Calculated properties

compound, space group, system, experimental value, theory, remark, electron affinity [eV]
AlAs, -, "(110)-oriented surface, film 14.2 angstroms in thickness", AlAs (F-43m): electron affinity 3.5 eV (approximate value), PBE, -, 4.44
InGaS2, P-3m1, "sheet, 1 layer", -, r2SCAN+D3(BJ), doubtful, 3.95
Sr2F3Cl, "R3m, #160", "(11-20)-oriented surface, film 4.2 angstroms in thickness", -, PBEsol+D3(BJ), -, 0.67
AgTcO4, "I4_1/a, #88", "(001)-oriented surface, film 5.5 angstroms in thickness", -, LDA, -, 5.99
1T-SnSe2, "P-3m1, #164", "2D form, 5 ML", SnSe2 (P-3m1): electron affinity 5.18 eV (n-type), HSE06@PBE, -, 5.14
K2ClI, R-3m, "(11-20) surface, 6.8 Å film", -, WC, -, 1.05
PbSnO2, P21/m, "sheet, 2 layers", -, PBEsol, -, 2.83
Sn, "P6_3/mmc, #194", "(0001)-oriented surface, 7.5 Å thick hydrogen-passivated film", -, PBE, -, 4.63
CuPN2, I-42d, "(110) surface, 7.7 Å film", -, LDA, -, 4.49
MgAl2H8, P-3m1, "sheet, 1 layer", -, LDA, -, 3.43
ordered AlTe0.25Se0.25S0.5, -, 2D form, -, HSE06@PBE, doubtful, 3.60
ordered Sn0.5Si0.5O2, "Cmmm, #65", "(010)-oriented surface, film 13.0 angstroms in thickness", -, PBE, -, 5.91
matlockite-type BaFCl, -, "(100)-oriented surface, film 4.4 angstroms in thickness", -, HSE06@PBE, -, 1.55
Ag2HgSiTe4, I-42m, "(100) surface, 9.4 Å film", -, rev-vdW-DF2, -, 4.78
rhombohedral Bi2Se3, "R-3m, #166", "2D form, thickness 1 layer", -, PBE, -, 4.99
Ca3BN3, "P4/mmm, #123", "(110)-oriented surface, film 7.6 angstroms in thickness", -, HSE06@PBE, -, 1.82
ordered Sn0.25Ge0.75O, -, 2D form, -, r2SCAN, doubtful, 2.89
Sn4Se5S3, Cm, "sheet, 1 layer", -, PBE, doubtful, 5.33
hexagonal Rb3As, -, "(0001)-oriented surface, film 16.3 angstroms in thickness", -, r2SCAN, -, 1.66
ordered AlTe0.5Se0.25S0.25, -, 2D form, -, PBEsol, -, 4.02
Sc2AlN3, Immm, "(001) surface, 18.5 Å film", -, LDA, -, 3.13
ZrSn2PtSe8, "P2/m, #10", "2D form, 2 ML", -, PBE+D3(BJ), -, 5.32
ordered Mg0.5Zn0.5O, "C2/m, #12", "(010)-oriented surface, film 6.0 angstroms in thickness", -, PBEsol, -, 3.94
WS2, P63/mmc, "sheet, 3 layers", "WS2 (R3m): electron affinity 3.62 eV (film, 1 layer, inverse photoemission with UPS)", HSE06@PBE, -, 3.69
GaBSb2, "R3m, #160", "(11-20)-oriented surface, film 8.0 angstroms in thickness", -, PBEsol+D3(BJ), -, 4.40
Si3C, "P3m1, #156", "(11-20)-oriented surface, film 6.8 angstroms in thickness", -, r2SCAN+D4, -, 4.52
ordered ZrS1.5Se0.5, -, 2D form, -, r2SCAN, doubtful, 5.30
InAlSb2, P3m1, "(11-20) surface, 6.8 Å film", -, PBEsol, -, 4.48
Ag2GeS3, "Cmc2_1, #36", "(100)-oriented surface, film 11.7 angstroms in thickness", -, PBEsol, -, 4.53
ordered CdSe0.2Te0.8, "R3m, #160", "(010)-oriented surface, film 4.5 angstroms in thickness", -, PBE, -, 3.04
ZrGe2SiO8, "Cmmm, #65", "(100)-oriented surface, film 9.3 angstroms in thickness", -, PBEsol, -, 5.97
HgSO4, -, "Ga-for-Hg substitution (Ga_Hg) in a sheet, on 1 of 4 sublattice sites", -, HSE06@PBE, doubtful, 5.62